DFT results

## LaBiAl2O6 in No. 155
DFT-LDA results
remark: doubtful: it includes the strain energy of another functional's geometry
E_f: -3.1 eV/atom

## Cs2MnNiF6 in No. 160
PBE+U results
unit-cell parameter a: 6.286 angstrom
c lattice constant: 30.41 angstrom

## ScGaMgO4 in R3m
SevenNet-0 (machine-learned potential) results
c44: 64.79 GPa
VRH Poisson's ratio: 0.321
vL (polycrystal): 7.437 km/s
transverse sound velocity vt of the polycrystalline aggregate: 3.817 km/s
Debye characteristic temperature from elastic data: 562.4 K

## ordered Zr0.75Hf0.25O2 in No. 38
DFT (PBEsol) results
remark: doubtful
mh* (harmonic average over directions): 1.616 m0

## Y2HfSiO7 in No. 8
DFT (PBEsol) results
remark: doubtful
mh* (harmonic average over directions): 1.666 m0

## ordered NbW0.5Mo0.5 in No. 35
PET-MAD-S 1.6 (machine-learned potential) results
B0: 154 GPa

## wurtzite InSb in P63mc, +0.75% shear strain between [1-100] and [11-20]
DFT-LDA results
mean nearest-neighbor separation: 2.786 angstrom
smallest first-neighbour distance of indium: 2.786 angstrom
longest In–neighbour distance in the first coordination sphere: 2.796 angstrom

## CaEuAl8 in No. 65
DFT (PBE) results
D_calc: 3.202 g cm⁻³
mean nearest-neighbor separation: 2.745 angstrom
unit-cell parameter a: 6.149 angstrom
cell length b: 11.26 angstrom
c lattice constant: 6.112 angstrom
average distance from the Ca site to its 16 nearest neighbors: 3.437 angstrom

## HfSiO4 in No. 69, [010] axis strained uniaxially by -1.6%
DFT (PBEsol) results
mean atomic volume: 23 A^3/atom
measured: unstrained HfSiO4 (I41/amd): volume = 10.73 Å³/atom (diffraction)

## Al2Ge4O11 in No. 2, [010] axis strained uniaxially by -0.5%
r2SCAN+D3(BJ) results
unit-cell parameter a: 5.282 angstrom
cell length b: 5.273 angstrom
c lattice constant: 9.453 angstrom
D_calc: 3.789 g cm⁻³
mean nearest-neighbor separation: 1.736 angstrom
smallest first-neighbour distance of oxygen: 1.685 angstrom

## La2RuAlO6 in No. 123
r2SCAN meta-GGA results
D_calc: 7.179 g cm⁻³
mean nearest-neighbor separation: 2.056 angstrom
unit-cell parameter a: 5.484 angstrom
c lattice constant: 3.860 angstrom
average distance from the Ru site to its 6 nearest neighbors: 1.989 angstrom

## NbMo in No. 221
PET-OMat-S (machine-learned potential) results
B0: 211 GPa

## CuBr, two-dimensional crystal
DFT (PBEsol) results
ionization potential (IP): 5.2 eV

## ordered Zn0.5Hg0.5Se0.5Te0.5 in No. 25
PET-OMAD-S (machine-learned potential) results
remark: without LO-TO splitting
maximum zone-center phonon frequency (no LO-TO splitting): 186 1/cm

## Ta2CN in No. 187, [0001] axis strained uniaxially by +2.4%
SevenNet-0 (machine-learned potential) results
remark: without LO-TO splitting
maximum zone-center phonon frequency (no LO-TO splitting): 590 1/cm

## CrFeAs2 in P-3m1
MACE-MPA-0 (machine-learned potential) results
remark: doubtful: it relaxed to a cell whose proportions differ from the given one's by over 8%
c44: 119.7 GPa
VRH Poisson's ratio: 0.278
vL (polycrystal): 4.611 km/s
transverse sound velocity vt of the polycrystalline aggregate: 2.556 km/s
Debye characteristic temperature from elastic data: 343.2 K